First-principles data

TiGeO<sub>4</sub> (Cm) by r2SCAN → lattice constant a 11.89 Å, lattice constant b 3.669 Å, lattice constant c 6.543 Å, density 4.474 g/cm³, mean distance to the nearest neighbour 1.821 Å, β of the conventional cell 106.4 °
θ-Ni2Si (P63/mmc) by revTPSS → density of states within about 0.2 eV of the Fermi level 0.569 states/eV per atom
Pb2TcO4 (I4/mmm) by PBEsol → reflectance at 589 nm 27.71 %, refractive index at 589 nm 2.773, extinction coefficient at 589 nm 1.053, refractive index at 193 nm 1.855, extinction coefficient at 193 nm 1.865
FeNi3 (P4/mmm) by PBEsol (remark: not the ground state) → volume 10.6 Å³ per atom [observed: FeNi3 (Pm-3m): volume 11.14 Å³/atom (diffraction)]
Sn9C7 (P3m1) by r²SCAN+rVV10 → density 6.676 g/cm³, mean distance to the nearest neighbour 2.178 Å, lattice constant a 3.228 Å, lattice constant c 31.77 Å, mean distance from the Sn site to its first shell of neighbours 2.834 Å
zinc blende CdSe by PET-MAD-S 1.6 (machine-learned potential) → shear modulus (Hill average) 15.21 GPa, Young's modulus (Hill average) 41.27 GPa, elastic constant C11 59.82 GPa, elastic constant C12 42.07 GPa, elastic constant C44 21.82 GPa, Poisson's ratio (Hill average) 0.357 [observed: CdSe (F-43m): Young's modulus 53 GPa (film, on GaSb (211)B substrate, nanoindentation); CdSe (P63mc): shear modulus 15.3 GPa, Poisson's ratio 0.37]
Pt<sub>2</sub>Si<sub>3</sub> (P6<sub>3</sub>/mmc), +0.5% uniaxial strain parallel to [11-20] by LDA (VWN) → density of states within about 0.2 eV of the Fermi level 0.304 states/eV per atom
MnNiSn (P6<sub>3</sub>/mmc) by MACE-MPA-0 (machine-learned potential) (remark: without LO-TO splitting) → highest zone-center phonon frequency 229 cm⁻¹
In<sub>3</sub>Al<sub>3</sub>PSb<sub>5</sub> (Pmm2) by PET-MAD-S 1.6 (machine-learned potential) (remark: doubtful: it relaxed to a cell whose proportions differ from the given one's by over 8%) → bulk modulus 52 GPa
Ti<sub>6</sub>CoNi (P-6m2) by LDA → density of states within about 0.2 eV of the Fermi level 1.451 states/eV per atom
Nb<sub>6</sub>C<sub>3</sub>N (R3) by PET-MAD-S 1.6 (machine-learned potential) → volume 12.9 Å³ per atom
MgHfZnCd (I4/mmm) by SG4 (remark: doubtful: it includes the strain energy of another functional's geometry) → formation energy -0.10 eV per atom
Ba<sub>3</sub>GeTe<sub>4</sub> (P4/mmm) by r2SCAN → formation energy -1.45 eV per atom
HfSi<sub>2</sub>O<sub>6</sub> (C222), external pressure of 20 GPa by mBJ → mean electron effective mass 1.13 electron masses
Pd<sub>6</sub>HfGe<sub>4</sub> (P-6m2), in the Ni<sub>6</sub>HfGe<sub>4</sub> lattice by PET-OMat-S (machine-learned potential) → bulk modulus 381 GPa
Mg<sub>2</sub>MnCdSeTe<sub>3</sub> (Pm), in the Mg<sub>2</sub>CdHgSeTe<sub>3</sub> lattice by EV93 → hole mass (harmonic mean over directions) 0.516 m_e, largest spin moment on one atom 4.347 μB